formula	space group	system	theory	remark	result	experimental value
LaAuSb2	P4/nmm	-	DFT (PBEsol)	-	density of states within about 0.2 eV of the Fermi level 0.287 states/eV per atom	-
IrPd2NiSi2	P3m1	(11-20) facet, 5.9 Å film	DFT (r2SCAN)	-	density of states within about 0.2 eV of the Fermi level 0.460 states/eV per atom	-
HfTa	R-3m	(11-20) surface, 6.1 Å film	DFT (r2SCAN)	-	density of states within about 0.2 eV of the Fermi level 1.152 states/eV per atom	-
cadmium germanium nitride	P3m1	-	WC	-	density of states within about 0.2 eV of the Fermi level 0.128 states/eV per atom	-
FeCoNi	P3m1	-	DFT (r2SCAN)	-	density of states within about 0.2 eV of the Fermi level 0.947 states/eV per atom; mean Fermi velocity 3.052 10⁵ m/s; spin polarisation near the Fermi level -72.09 %; largest spin moment on one atom 2.821 μB	-
WMo	Cmmm	(010) facet, 4.5 Å film	DFT (PBE)	-	density of states within about 0.2 eV of the Fermi level 0.934 states/eV per atom	-
L10 CoPt	P4/mmm	-	DFT (PBEsol)	-	density of states within about 0.2 eV of the Fermi level 1.106 states/eV per atom; mean Fermi velocity 3.952 10⁵ m/s; spin polarisation near the Fermi level -61.50 %; largest spin moment on one atom 1.827 μB	ordered moment = 1.7 μB (for Co, on a powder)
ZrPtS2Te2	Pm	2D sheet, 1 layer	rev-vdW-DF2	-	density of states within about 0.2 eV of the Fermi level 0.331 states/eV per atom	-
tetragonal Ba122	I4/mmm	(100) facet, 7.8 Å film	DFT (PBEsol)	-	density of states within about 0.2 eV of the Fermi level 0.776 states/eV per atom; spin polarisation near the Fermi level -40.33 %; largest spin moment on one atom 1.761 μB	-
D019 Ni3Sn	-	(0001) facet, 6.3 Å film	DFT (PBE)	doubtful	density of states within about 0.2 eV of the Fermi level 1.035 states/eV per atom	-
Ti2CoCu	P2_1/m	(010) facet, 6.0 Å film	DFT (r2SCAN)	-	density of states within about 0.2 eV of the Fermi level 0.759 states/eV per atom	-
Fe2SeTe	P4mm	-	rev-vdW-DF2	-	density of states within about 0.2 eV of the Fermi level 0.784 states/eV per atom; mean Fermi velocity 2.643 10⁵ m/s; spin polarisation near the Fermi level 0.72 %; largest spin moment on one atom 1.744 μB	-
layered LiTiO2	-	(11-20) facet, 4.3 Å film	DFT (LDA)	-	density of states within about 0.2 eV of the Fermi level 0.180 states/eV per atom	-
MnP-type palladium monosilicide	-	-	PW91	-	density of states within about 0.2 eV of the Fermi level 0.239 states/eV per atom	-
bcc gold	-	-	PW91	-	density of states within about 0.2 eV of the Fermi level 0.285 states/eV per atom; mean Fermi velocity 14.02 10⁵ m/s	-
NbSn2	Fddd	(010) facet, 7.4 Å film	DFT (LDA)	-	density of states within about 0.2 eV of the Fermi level 0.717 states/eV per atom	-
tungsten	-	-	DFT (r2SCAN)	-	density of states within about 0.2 eV of the Fermi level 0.393 states/eV per atom; mean Fermi velocity 8.677 10⁵ m/s	-
CoAg	R-3m	(11-20) surface, 4.1 Å film	WC	-	density of states within about 0.2 eV of the Fermi level 1.161 states/eV per atom; spin polarisation near the Fermi level -72.05 %; largest spin moment on one atom 1.989 μB	-
InSn	C2/m	(010) facet, 8.2 Å film	optB88-vdW	doubtful: the k-mesh, or the interpolation on it, may be too coarse	density of states within about 0.2 eV of the Fermi level 0.581 states/eV per atom	-
alpha-tin	Fd-3m	(111) facet, 15.1 Å film, hydrogen-capped	DFT (PBEsol)	doubtful	density of states within about 0.2 eV of the Fermi level 0.026 states/eV per atom	-
Li2AgAl	F-43m	-	DFT (PBEsol)	-	density of states within about 0.2 eV of the Fermi level 0.320 states/eV per atom; mean Fermi velocity 9.990 10⁵ m/s	-
CoPdNi	P3m1	(11-20) facet, 5.3 Å film	DFT (r2SCAN)	-	density of states within about 0.2 eV of the Fermi level 0.889 states/eV per atom; spin polarisation near the Fermi level -69.23 %; largest spin moment on one atom 2.127 μB	-
ZrTi3N4	R-3m	(11-20) facet, 6.1 Å film	DFT (PBE)	-	density of states within about 0.2 eV of the Fermi level 0.508 states/eV per atom	-
AuAlGa	F-43m	-	WC	-	density of states within about 0.2 eV of the Fermi level 0.280 states/eV per atom; mean Fermi velocity 12.03 10⁵ m/s	-